Formula, Space group, System, Theory, Remark, Result, measured
CdI2-type SnSe2, -, -, r2SCAN+rVV10, -, calculated band gap 0.58 eV, band gap = 1.0 eV (n-type)
PtPdSi2, P21/m, "(010) surface, 3.6 Å film", PBE, -, avg. NN distance r_NN 2.432 angstrom; film thickness measured between the outermost atomic centers 2.619 angstrom; shortest interatomic distance 2.420 angstrom, -
KCl, -, "(110) thin film, approximately 9 Å thick", HSE06@PBE, -, calculated band gap 5.69 eV, -
Zr2WMoS8, "P3m1, trigonal", "neutral vacancy on the sulfur sublattice (V_S) (site 6 of 8), 36-atom host supercell", PBE+D3(BJ), -, "avg. 1NN radial relaxation around the defect (+ outward, − inward) 0.098 angstrom; largest host-atom relaxation distance 0.260 angstrom", -
InGaSb2, "Cm, monoclinic", -, PBEsol, without LO-TO splitting, maximum zone-center phonon frequency (no LO-TO splitting) 146 cm⁻¹, -
rock-salt CsI, -, -, PBEsol, -, cell volume per atom 55.8 Å³ per atom, CsI (Pm-3m): volume = 47.62 Å³/atom (diffraction)
kesterite Cu2ZnSnS4, -, "lead-on-copper substitution (Pb_Cu) (site 2 of 2), 1/8 substitution", PBE, -, substitutional energy 1.38 eV, -
NbSSe, R3m, "sheet, 2 layers", PBE+D3(BJ), -, avg. NN distance r_NN 2.507 angstrom; vertical distance between the top and bottom atoms 9.311 angstrom; mean layer spacing 6.066 angstrom, -
WNbO4, Cmmm, "(010) surface, 3.5 Å film", PBE, -, "near-Fermi-level density of states (DOS, window half-width ≈ 0.2 eV) 0.526 states/eV per atom", -
Ga2PSb(11-20) surface, "P3m1, trigonal", 8.3 Å thick film, PBE, -, E_surf 0.34 J/m^2, -
ZrNbC2, R-3m, "neutral Zr vacancy, 28-atom cell, from the pure elements", r²SCAN, -, defect formation energy 6.60 eV, -
Zr3GeO8, "I-42m, tetragonal", "neutral vacancy on the zirconium sublattice (V_Zr) (8-fold site), 24-atom host supercell", r²SCAN, -, cell spin magnetic moment 4 μ_B; maximum local spin moment 0.551 μ_B, -
Pd, -, "(10-10) thin film, around 14 angstroms thick, outermost palladium swapped out for rhodium", PBE, -, avg. NN distance r_NN 2.702 angstrom; vertical distance between the top and bottom atoms 12.18 angstrom; substituent–host nearest-neighbor distance in the film 2.625 angstrom, -
MnP-type VS(001) surface, -, 5.7 Å thick film, PBEsol, -, calculated band gap 0.00 eV, -
WTiSi2(100) surface, "Imm2, orthorhombic", 4.6 Å thick film, MACE-MPA-0 (machine-learned potential), -, E_surf 2.01 J/m^2, -
Si4Ge3C, "P-42m, tetragonal", "neutral germanium-on-silicon antisite (Ge_Si), (001) biaxial strain ε = -3%, 32-atom cell, relative to the pure elements", r²SCAN, -, defect formation energy 0.29 eV, -
L21 NbRu2Al, -, "titanium-on-niobium substitution (Ti_Nb), 1/8 substitution", LDA, doubtful, "near-Fermi-level density of states (DOS, window half-width ≈ 0.4 eV) 0.191 states/eV per atom", -
GaGe8Si3, "P1, triclinic", near configuration, optB86b-vdW, doubtful: it includes the strain energy of another functional's geometry, pair binding energy (negative = bound) -0.024 eV, -
InGaN2, "P3m1, trigonal", -, PET-OMat-S (machine-learned potential), -, elastic constant C44 66.61 GPa, -
TiVGe2Si2, "F222, orthorhombic", -, PBEsol, without LO-TO splitting, maximum zone-center phonon frequency (no LO-TO splitting) 374 cm⁻¹, -
Ta3MoWC5, "Imm2, orthorhombic", -, PBE, -, theoretical density 13.44 g/cc; avg. NN distance r_NN 2.209 angstrom; a-axis length 3.126 angstrom; cell length b 4.435 angstrom; c lattice constant 15.74 angstrom; average bond length from Mo to its 6 closest atoms 2.227 angstrom, -
TiMo3N4, P-6m2, -, PBE, -, "near-Fermi-level density of states (DOS, window half-width ≈ 0.4 eV) 0.448 states/eV per atom; VRH shear modulus G 210.5 GPa; Hill Young's modulus E_H 518.7 GPa; elastic constant C11 568.3 GPa; elastic constant C12 172.5 GPa; elastic constant C13 186.0 GPa", -
TiMoN2, "P63/mmc, hexagonal", -, PBEsol, -, a-axis length 2.831 angstrom; c lattice constant 11.07 angstrom, -
CuAu-ordered Ga2AsP, "P-4m2, tetragonal", -, PBE, -, VRH shear modulus G 45.64 GPa; Hill Young's modulus E_H 112.0 GPa; GaAs–GaP mixing energy (F-43m endmembers as reference) 9.504 meV/atom; isotropic Poisson ratio (VRH) 0.227; longitudinal wave velocity of the polycrystalline aggregate 5.312 km s⁻¹; polycrystalline transverse sound velocity 3.156 km s⁻¹, -